[r2SCAN meta-GGA] cubic Laves phase UAl₂, (100) slab, terminated by 2 Al over U: electron work function = 4.10 eV
[r2SCAN+rVV10 with HSE06 band edges] Ca2SiSe4 [Pnma], Si vacancy (remark: further charges may be stable): (3-/4-) thermodynamic transition level above the valence band edge = 2.97 eV, (3-/4-) thermodynamic transition level below the conduction band edge = 0.48 eV
[HSE06 hybrid DFT] Cu2Al2Te3S [C2], (001) surface, ending in Cu over Te, from the bulk band edges: IP = 5.41 eV
[r2SCAN+rVV10] CaSb2O4 [C2/m], (401) surface, ending in Sb (out of CaSb) over O (out of SbO2), O, SbO (out of SbO2), Ca (out of CaSb) and O: perpendicular relaxation of the outermost antimony atoms away from the slab's central plane = 0.06 Å
[r2SCAN with HSE06 band edges] MgBeSn₂P₄ [I-4, tetragonal], Mg on the Sn site (Mg_Sn), site 2d at 0 0.5 0.75, in the growth that favours it most (remark: further charges may be stable): charge-state -1 formation energy (EF at the VB maximum) = 2.87 eV, charge-state -2 formation energy (EF at the VB maximum) = 3.20 eV
[r2SCAN with HSE06 band edges] Mg₅Se₄S [Immm, orthorhombic], Mg vacancy (V_Mg), site 2a at 0 0 0, in the growth that favours it most (remark: further charges may be stable): E_form (EF at midgap) = 0.15 eV
[r2SCAN with HSE06 band edges] Zn₈TeSe₇ [F-43m, cubic], interstitial H atom (Hᵢ), in the growth that favours it most: E_form (EF at midgap) = 1.98 eV
[r2SCAN meta-GGA] ZnAs₂ [P4₃2₁2, tetragonal]: volume per atom = 23.3 A^3/atom [expt.: ZnAs2 (P21/c): volume 23.29 Å³/atom (diffraction)]
[r2SCAN meta-GGA] LaNiPtGa₂ [P4/nmm, tetragonal], (100) slab, terminated by LaNiPtGa₂ over LaNiPtGa₂: half the trace of the surface stress tensor (tensile positive) = 1.1 N/m
[r2SCAN meta-GGA] Cu₂Zn₀.₇₅Mg₀.₂₅SiSe₄ [Pmn2₁, orthorhombic], random mixed crystal: volume per atom = 21.3 A^3/atom
[r2SCAN+rVV10 with HSE06 band edges] CuGa₃As₂Te₂ [P-4m2, tetragonal], Te vacancy (V_Te) (remark: further charges may be stable): (-/2-) thermodynamic transition level above the valence band edge = 0.20 eV, (-/2-) thermodynamic transition level below the conduction band edge = 0.73 eV
[r2SCAN+rVV10 with HSE06 band edges] YAgTe₂ [P-42₁m, tetragonal], N-for-Te substitution (N_Te), in the growth that favours it most: E_form (EF at midgap) = 1.77 eV
[r2SCAN meta-GGA] Ti₅CuSb₃ [P6₃/mcm, hexagonal], (0001) slab, terminated by Ti₃Sb₃ over Ti₂Cu: electron work function = 4.05 eV
[DD-RSH-CAM] CsYCdSe₃ [Cmcm, orthorhombic], Cs vacancy (V_Cs) (remark: further charges may be stable): (0/-) thermodynamic transition level above the valence band edge = 0.57 eV, (0/-) thermodynamic transition level below the conduction band edge = 3.21 eV
[r2SCAN meta-GGA] cubic BaSnO₃ [Pm-3m, cubic], (110) slab, terminated by a half layer of O over BaSnO, from the bulk band edges: electron affinity χ = 5.22 eV [expt.: BaSnO3 (Pm-3m): electron affinity 3.91 eV]
[r2SCAN meta-GGA] LuAg₂Au₂ [I4/m, tetragonal], random mixed crystal: alloy mixing energy E_mix = -44.6 meV/atom, interaction parameter Ω = -0.223 eV per shared site, density = 14.02 g/cm³, excess volume relative to Vegard's law = 0.1 %